{"compound": "CuFeRh2F12", "space_group": "P-1", "method": "DFT-PBE", "max. atomic spin moment m_s [Bohr magnetons]": 3.792}
{"compound": "FeCo2Ni", "space_group": "P4/mmm", "method": "RPBE", "V/N [Å³/atom]": 12}
{"compound": "tetragonal GeO2", "system": "3 GPa", "method": "DFT-r2SCAN", "V/N [Å³/atom]": 9, "measured": "GeO2 (P42/mnm) at ambient pressure: volume = 9.21 Å³/atom (diffraction)"}
{"compound": "2H-WSSe", "system": "(0001) in-plane biaxial strain of +1%", "method": "PBE+D3(BJ)", "effective mass of electrons [m0]": 0.51}
{"compound": "Mo6BC3", "space_group": "Amm2", "method": "PET-OMAD-S (machine-learned potential)", "Hill-averaged shear modulus G_H [GPa]": 115.2, "E_VRH [GPa]": 308.2, "Poisson's ratio (Hill)": 0.338, "isotropic aggregate V_P [km s⁻¹]": 7.040, "transverse elastic wave velocity in the polycrystal [km s⁻¹]": 3.483, "elastic-constant Debye temperature T_D [K]": 525.2}
{"compound": "CuSb4AlTe8", "space_group": "C2/m", "system": "under uniaxial strain of +2% in the [010] direction", "method": "DFT (LDA)", "strain energy E_s [meV per atom]": 1.635, "uniaxial stress (+ tensile, − compressive) [GPa]": 0.963}
{"compound": "RhCuAl2", "space_group": "P4mm", "system": "(001) in-plane biaxial strain of -2%", "method": "DFT-PBE", "unit-cell parameter a [Å]": 3.194, "unit cell dimension c [Å]": 5.371, "D_calc [g/cc]": 6.678, "mean nearest-neighbor separation [Å]": 2.504, "shortest bond length from Cu to its first coordination sphere [Å]": 2.500, "longest Cu–X distance (X = first-shell neighbor) [Å]": 2.762}
{"compound": "Fe5Co6Pt2Cu", "space_group": "P4mm", "method": "DFT-PBE", "remark": "doubtful: it includes the strain energy of another functional's geometry", "formation energy from the elements [eV per atom]": 0.0}
{"compound": "CuBiH4", "space_group": "Cmmm", "method": "r²SCAN+D3(BJ)-ATM", "DOS near E_F (about ±0.2 eV) [states/eV per atom]": 0.176}
{"compound": "AuLi2AsTe4", "space_group": "P-42m", "system": "(110) in-plane biaxial strain of -1.6%", "method": "DFT-PBEsol", "calculated band gap [eV]": 0.0}
{"compound": "BaPbSn2O6", "space_group": "Amm2", "system": "+1% biaxial strain in the (001) plane", "method": "PET-OMAD-S+D3(BJ) (machine-learned potential)", "strain energy E_s [meV per atom]": 2.503, "avg. in-plane stress (+ = tension) [GPa]": 2.882}
{"compound": "CdFeO2", "space_group": "P4/mmm", "method": "DFT (LDA)", "bulk modulus [GPa]": 161}
{"compound": "ordered Ba0.5Sr0.5O", "space_group": "R-3m", "system": "-4.5% biaxial strain parallel to (0001), zero out-of-plane strain", "method": "rigid-ion Morse (force field)", "strain energy E_s [meV per atom]": 38.64, "avg. in-plane stress (+ = tension) [GPa]": -8.108}
{"compound": "LiIn2Sn", "space_group": "Fm-3m", "method": "rev-vdW-DF2", "DOS near E_F (about ±0.2 eV) [states/eV per atom]": 0.646}
{"compound": "Sr2HfRuO6", "space_group": "P4/mmm", "system": "at 10 GPa", "method": "DFT-r2SCAN", "V/N [Å³/atom]": 12}
{"compound": "Al", "space_group": "Fm-3m", "method": "r²SCAN+D3(BJ)", "bulk modulus [GPa]": 97, "measured": "bulk modulus = 77 GPa (polycrystal, rolled)"}
{"compound": "L11 PtCu", "space_group": "R-3m", "system": "at 9 GPa", "method": "PET-OMAD-S (machine-learned potential)", "V/N [Å³/atom]": 13}
{"compound": "Zr2Rh", "space_group": "I4/mcm", "system": "-0.75% biaxial strain in the (001) plane", "method": "DFT-r2SCAN", "remark": "without LO-TO splitting", "highest optical phonon frequency at Γ [cm-1]": 202}
{"compound": "Sr2ScNbO6", "space_group": "I4/m", "method": "mBJ", "remark": "doubtful", "direction-averaged hole mass m_h (harmonic mean) [m0]": 2.442}
{"compound": "Mo4S6SeTe", "space_group": "Pm", "system": "at 2 GPa", "method": "PBE+D3(BJ)", "unit-cell parameter a [Å]": 5.509, "unit cell dimension b [Å]": 3.185, "unit cell dimension c [Å]": 12.13, "D_calc [g/cc]": 6.105, "mean nearest-neighbor separation [Å]": 2.430, "shortest bond length from Mo to its first coordination sphere [Å]": 2.385}
{"compound": "wurtzite GaSb", "space_group": "P63mc", "method": "DFT-r2SCAN", "single-crystal elastic constant C33 [GPa]": 123.3, "single-crystal elastic constant C44 [GPa]": 27.79, "Poisson's ratio (Hill)": 0.245, "Vickers hardness (empirical model) [GPa]": 4.994, "isotropic aggregate V_P [km s⁻¹]": 4.213, "transverse elastic wave velocity in the polycrystal [km s⁻¹]": 2.448, "measured": "GaSb (F-43m): Poisson's ratio = 0.248 (isotropic average of measured elastic constants), Knoop hardness = 450 kgf/mm² (25 g load, orientation-dependent), longitudinal speed of sound = 4.26 km/s (298 K), transverse speed of sound = 2.52 km/s"}
{"compound": "BN", "space_group": "Fm-3m", "method": "MS2", "remark": "doubtful: it includes the strain energy of another functional's geometry", "energy per atom referenced to the P63/mmc structure [meV per atom]": 1891}
{"compound": "Mg4As2Se", "space_group": "P-6m2", "method": "DFT-r2SCAN", "V/N [Å³/atom]": 27}
{"compound": "AlB3N4", "space_group": "P3m1", "system": "(11-20) in-plane biaxial strain of -2%", "method": "DFT-HSE06", "calculated direct band gap [eV]": 6.520}
{"compound": "CsGeI2Br", "space_group": "Pmmm", "system": "under uniaxial strain of +2% in the [100] direction", "method": "PBE0", "calculated band gap [eV]": 3.1}
{"compound": "TaRuAgCo", "space_group": "Pmmm", "method": "PET-OMat-S (machine-learned potential)", "remark": "without LO-TO splitting", "highest optical phonon frequency at Γ [cm-1]": 243}
{"compound": "WIrO4", "space_group": "Pmmm", "system": "-0.5% uniaxial strain along [100]", "method": "vdW-DF-cx", "calculated band gap [eV]": 0.0}
{"compound": "In2GaAlN4", "space_group": "Pm", "method": "DFT-PBEsol", "calculated band gap [eV]": 0.6}
{"compound": "MgZn3S3Se", "space_group": "Pm", "method": "DFT-PBE", "V/N [Å³/atom]": 22}
{"compound": "CdZnSe2", "space_group": "Pmn21", "method": "DFT-PBE", "remark": "doubtful", "ε_s": 11}
{"compound": "Cs3ScCl6", "space_group": "Fm-3m", "system": "in the Rb3ScCl6 lattice", "method": "B3LYP", "calculated direct band gap [eV]": 6.123}
{"compound": "YGaP2", "space_group": "P-4m2", "system": "in the InGaP2 lattice", "method": "HSE06@PBE", "calculated band gap [eV]": 1.2}